Calculated properties

ZrGeC2 (P3m1, no. 156) by r2SCAN+rVV10 -> calculated band gap 1.5 eV
zinc blende gallium phosphide (F-43m, no. 216), under biaxial strain of +0.5% in the (001) plane by HSE06@PBE -> calculated band gap 2.2 eV; vs observed: unstrained GaP (F-43m): band gap 2.24 eV (300 K)
CuAu-ordered InGaP2 (P-4m2), +2% biaxial strain in the (001) plane, other dimensions held by GW (G₀W₀@PBE) -> calculated band gap 1.3 eV; vs observed: unstrained InGaP2 (phase not stated): band gap 1.8 eV
Al3SbAs2 (I-4m2, no. 119) by GW (G₀W₀@PBE) -> calculated band gap 1.8 eV
AlB2-type YB2 (P6/mmm), -1% uniaxial strain along [11-20] by DFT-r2SCAN -> calculated band gap 0.0 eV; vs observed: unstrained YB2 (P6/mmm): band gap 0 eV (metallic, no gap)
NaLi2As (Fm-3m, no. 225) by HSE06@PBE -> calculated band gap 1.8 eV
RbH (Fm-3m), on the lattice of CsH by GW (G₀W₀@PBE) -> calculated band gap 5.3 eV; vs observed: unstrained RbH (Fm-3m): band gap 4.91 eV (powder, optical transmission)
B1 barium sulfide by revTPSS -> calculated band gap 2.2 eV; vs observed: band gap 3.78 eV
rock-salt SrS (Fm-3m), +3% shear strain between [001] and [110] by DFT-PBE -> calculated band gap 2.4 eV; vs observed: unstrained SrS (Fm-3m): band gap 4.1 eV (298 K)
SiGe (Pmma, no. 51) by DFT-PBE -> calculated band gap 0.3 eV; vs observed: Si0.5Ge0.5 (alloy, amorphous): optical gap 1.43 eV (film, hydrogenated a-Si,Ge:H, about 50 at.% Ge, magnetron sputtered, Tauc plot)
cubic scandium nitride, under 2 GPa pressure by DFT (LDA) -> calculated band gap 0.0 eV; vs observed: ScN (Fm-3m) at ambient pressure: band gap 0.9 eV
alpha-beryllium oxide, (0001) biaxial strain, ε∥ = -1.5%, ε⊥ = 0 by GW (G₀W₀@PBEsol) -> calculated band gap 10.7 eV; vs observed: unstrained BeO (wurtzite, P63mc): band gap 10.5 eV (approximate value)
In2GaN3 (Immm, no. 71), lattice fixed to that of Sc2GaN3 by DFT-PBEsol -> calculated band gap 0.9 eV
SrMg2Bi2 (P-3m1, no. 164), lattice fixed to that of CaMg2Bi2 by DFT-PBEsol -> calculated band gap 0.6 eV
InAl2As2Sb (I-4m2, no. 119) by GW (G₀W₀@PBE) -> calculated band gap 1.4 eV
rorisite (CaFCl) (P4/nmm), +3% biaxial strain in the (001) plane, other dimensions held by DFT-r2SCAN -> calculated band gap 6.4 eV
osmium diselenide (OsSe2) (P4_2/mnm, no. 136) by optB88-vdW -> calculated band gap 0.0 eV
Cd2STe (P-4m2, no. 115) by HSE06@PBE -> calculated band gap 1.2 eV
ZB gallium arsenide, under uniaxial strain of -1.5% in the [110] direction by GW (G₀W₀@PBEsol) -> calculated band gap 1.3 eV; vs observed: unstrained GaAs (zincblende, F-43m): band gap 1.4 eV
Na2IF (P4/mmm) by HSE06@PBE -> calculated band gap 5.1 eV
BAlP2 (P-4m2, no. 115) by HSE06@PBE -> calculated band gap 1.4 eV
sulvanite copper niobium selenide (P-43m, no. 215) by DFT-PBE -> calculated band gap 1.3 eV; vs observed: band gap 2.14 eV (powder, optical absorption)
perovskite potassium magnesium fluoride by GW (G₀W₀@PBE) -> calculated band gap 11.4 eV
Al3P2As (I-4m2, no. 119), lattice fixed to that of Ga3P2As by HSE06@PBE -> calculated band gap 2.1 eV